Computed values

1. PtNiSi2 (space group Pmn21), +1.5% biaxial strain in the (010) plane: PBEsol lattice parameter along the a axis 3.550 Å, b 5.262 Å, lattice parameter c 5.845 Å, theoretical density 9.428 g/cm³, mean nearest-neighbour (NN) spacing 2.358 Å, smallest first-neighbour distance of silicon 2.346 Å
2. Ba2TiRuO6 (space group Pmm2): SevenNet-0 (machine-learned potential) ΔE_f -2.46 eV atom⁻¹
3. MgAl2 (space group P-3m1), on the lattice of CdAl2: r²SCAN theoretical electronic band gap 0.00 eV
4. C (carbon) (space group R-3): PBEsol isotropic shear modulus μ (Hill approximation) 499.0 GPa, VRH-averaged elastic modulus E 1047 GPa, ΔE (vs. P63/mmc phase) 787.6 meV/atom, isotropic Poisson ratio (VRH) 0.049, empirically estimated Vickers hardness 75.36 GPa; vs experiment: C (diamond, Fd-3m): shear modulus 540 GPa (298 K, polycrystalline average), Young's modulus 1100 GPa, Poisson's ratio 0.07 (CVD), Knoop hardness 7000 kgf/mm² (298 K)
5. W5Mo3 (space group R32): r²SCAN theoretical electronic band gap 0.00 eV
6. TaGe (space group P63/mmc): r²SCAN (remark: doubtful) average v_F 3.892 10⁵ m/s
7. KLaSn2O6 (space group Pmm2): HSE06 theoretical minimum direct energy gap 3.210 eV
8. PbSnCl4 (space group R-3m), -1.2% biaxial strain in the (11-20) plane: MACE-MPA-0 (machine-learned potential) energy relative to the unstrained structure 1.194 meV/atom, mean in-plane stress (negative in compression) -0.564 GPa
9. antifluorite magnesium plumbide: MACE-MPA-0 (machine-learned potential) bulk elastic modulus 33 GPa; vs experiment: bulk modulus 38.6 GPa
10. HfS2, sheet: HSE06 theoretical minimum direct energy gap 2.984 eV
11. W3MoO12 (space group P4), -1% biaxial strain in the (100) plane: PBEsol (remark: without LO-TO splitting) highest-frequency Γ mode without LO–TO splitting 1056 1/cm
12. ordered AlP0.5As0.5 (space group Pm), +0.8% uniaxial strain along [010]: PBE static dielectric constant κ 11.0
13. 4H-Ge (space group P63/mmc), +1% biaxial strain in the (0001) plane: PBEsol out-of-plane strain ε_⊥ for the (0001) orientation -0.474 %
14. Pt3RuSiGe3 (space group Pm): PET-OMat-S (machine-learned potential) lowest zone-center optical phonon frequency (negative if imaginary) 51.73 1/cm
15. ordered Zr0.5Ti0.5C (space group P4/mmm): r²SCAN bulk elastic modulus 238 GPa
16. Na3BiFe2O6 (space group C2/m): PBE+U lattice parameter along the a axis 5.602 Å, b 9.720 Å, lattice parameter c 5.829 Å, lattice parameter β (conventional cell) 108.7 deg
17. LiBSe2 (space group Cm), at 5 GPa: PBE average volume per atom 17.4 Å³/atom
18. VReS4, sheet, +3% uniaxial strain along a shortest lattice vector: PBE energy relative to the unstrained structure 8.629 meV/atom, uniaxial stress (tension positive) 3.276 N/m
19. CoNiGe2 (space group Pmn21), on the lattice of CoNiSi2: PBE mean nearest-neighbour (NN) spacing 2.271 Å, mean distance d_avg of the 8 nearest atoms from the Ge site 2.419 Å
20. ordered Sn0.5Si0.5O2 (space group P-3m1): LDA lattice parameter along the a axis 5.517 Å, lattice parameter c 9.824 Å, theoretical density 2.703 g/cm³, mean nearest-neighbour (NN) spacing 1.723 Å
21. β-gallium(III) oxide (space group C2/m), -0.75% biaxial strain in the (010) plane: GFN1-xTB (tight binding) average volume per atom 11.1 Å³/atom; vs experiment: unstrained Ga2O3 (C2/m): volume 10.44 Å³/atom (273 K, diffraction)
22. PbSi3C2Ge2 (space group Cm): PBE density of states N(E) averaged over approximately E_F ± 0.2 eV 0.296 states/eV per atom
23. NbTaAl6 (space group C2/m), +2% biaxial strain in the (001) plane: PBE lattice parameter along the a axis 9.616 Å, b 3.934 Å, lattice parameter c 7.662 Å, theoretical density 5.494 g/cm³, mean nearest-neighbour (NN) spacing 2.742 Å, smallest first-neighbour distance of aluminum 2.740 Å
24. rock-salt zinc oxide, +4.5% shear strain between [110] and [001]: PBE static dielectric constant κ 30.6; vs experiment: unstrained ZnO (P63mc): static permittivity 9 (300 K, bulk material)
25. Sr2TiSnO6 (space group Fm-3m), at 6 GPa: PBE lattice parameter along the a axis 7.959 Å, theoretical density 5.768 g/cm³, mean nearest-neighbour (NN) spacing 2.126 Å, smallest first-neighbour distance of oxygen 1.942 Å, longest center-to-vertex distance in the O coordination polyhedron 2.037 Å, (V − V_0)/V_0 -3.500 %
26. TaZr2Si3C6 (space group P3m1): PET-MAD-S 1.6 (machine-learned potential) (remark: without LO-TO splitting) highest-frequency Γ mode without LO–TO splitting 843 1/cm
27. WMo2S6, sheet, +2.4% biaxial strain in its plane: PBEsol E_vac − E_VBM 5.80 eV
28. InAlSb2 (space group R3m): HSE06@PBE theoretical electronic band gap 0.78 eV
29. SnPbGe2 (space group P-4m2): PW91 average volume per atom 32.2 Å³/atom
30. TiTaC2 (space group R-3m), on the lattice of ZrTaC2: PBEsol density of states N(E) averaged over approximately E_F ± 0.2 eV 0.341 states/eV per atom
31. MoVS4 (space group P-6m2): PET-OMat-S (machine-learned potential) (remark: doubtful: it includes the strain energy of another functional's geometry) ΔE_f -0.86 eV atom⁻¹
32. zinc-blende gallium nitride (space group F-43m), +2% biaxial strain in the (001) plane: PBEsol energy relative to the unstrained structure 6.990 meV/atom, mean in-plane stress (negative in compression) 4.801 GPa